Simulation summary

| Crystal | Space group | System | Theory | Remark | Volume [Å^3/atom] | expt. |
|---|---|---|---|---|---|---|
| Ga2AlN2P | P3m1 | +1% biaxial strain in the (11-20) plane | r2SCAN meta-GGA | - | 14.0 | - |
| Ag$_7$Sn | Fm$\bar{3}$m | (111) in-plane biaxial strain of +1.5% | r²SCAN+SOC | - | 18.3 | - |
| Sc2N | R-3m | - | PET-OMat-S (machine-learned potential) | - | 16.1 | - |
| Mg$_6$Hf$_2$ZrIn$_3$ | C2/m | - | r2SCAN meta-GGA | - | 21.1 | - |
| Sc2NbPt6Ni3 | C2/m | - | HSE06 hybrid DFT | - | 14.5 | - |
| Mo$_5$W$_3$ | P4/mmm | - | r²SCAN+SOC | - | 15.7 | - |
| Sc$_4$Ag$_4$AlIn$_3$ | Imm2 | - | GGA-PBEsol | doubtful: it relaxed to a cell whose proportions differ from the given one's by over 8% | 19.7 | - |
| AlSb | - | under an applied pressure of 3 GPa | HSE06 hybrid DFT | - | 28.0 | AlSb (F-43m) at ambient pressure: volume = 28.86 Å³/atom (diffraction) |
| CsNaZn$_2$P$_2$ | P4mm | - | B3PW91 | - | 25.0 | - |
| Mg2SnSiAs4 | I-4 | - | HSE06 hybrid DFT | - | 25.5 | - |
| BaAg2SiTe2SSe | Cm | - | GGA-PBEsol | - | 27.1 | - |
| Ca$_2$IrAgC | P4/mmm | - | HSE06 hybrid DFT | - | 20.4 | - |
| AsO2 | C2/c | - | PET-OMat-S (machine-learned potential) | - | 11.0 | AsO2 (Pnma): volume = 13.63 Å³/atom (diffraction) |
| Ga$_2$AlBP$_4$ | Amm2 | - | GGA-PBEsol | - | 17.9 | - |
| Nb$_2$Au$_3$ | Immm | - | GGA-PBEsol | - | 16.9 | - |
| C | R-3m | +3.6% uniaxial strain along [0001] | SCAN+rVV10 | - | 9.2 | unstrained C (Fd-3m): volume = 5.67 Å³/atom (diffraction) |
| cooperite (PtS) | - | - | PBEsol0+SOC | - | 18.2 | volume = 18.36 Å³/atom (diffraction) |
| Pb2TeI2 | R-3m | - | rVV10 | - | 40.0 | - |
| KRbCdZn$_2$Se$_4$ | Cm | - | GGA-PBEsol | - | 25.9 | - |
| Ta$_2$Mo$_2$GeSi | P4mm | - | LAK | - | 16.4 | - |
| InTaO4 | Cmmm | - | PET-OMAD-S+D3(BJ) (machine-learned potential) | - | 12.2 | InTaO4 (P2/c): volume = 11.98 Å³/atom (diffraction) |
| Cd$_2$SiGeP$_4$ | I$\bar{4}$ | - | GGA-PBEsol | - | 21.6 | - |
| KAu$_2$ | Imma | - | HSE06 hybrid DFT | - | 26.1 | KAu2 (P63/mmc): volume = 22.34 Å³/atom (diffraction) |
| V4In2CO | P-3m1 | - | WC | - | 13.3 | - |
| NbWSe$_2$Te$_2$ | P3m1 | - | rVV10 | - | 24.7 | - |
| Pt5Rh | P4/mmm | - | MS1 | - | 14.6 | - |
| GeAs2S2Te2 | R3m | - | r²SCAN+rVV10 | - | 24.1 | - |
| PdCu4Sb | F-43m | at 12 GPa | OFR2 | - | 12.7 | - |
| W$_2$NbB$_2$ | P4/mbm | - | HSE06 hybrid DFT | - | 11.7 | - |
| WPtAg | P4/nmm | (001) in-plane biaxial strain of -1.2% | GGA-PBEsol | - | 15.5 | - |
| CsIrS2 | R3m, No. 160 | - | DFT-LDA | - | 21.1 | - |
| Sr$_2$InTaO$_6$ | C2/m | - | HSE06 hybrid DFT | - | 13.4 | volume = 13.61 Å³/atom (diffraction) |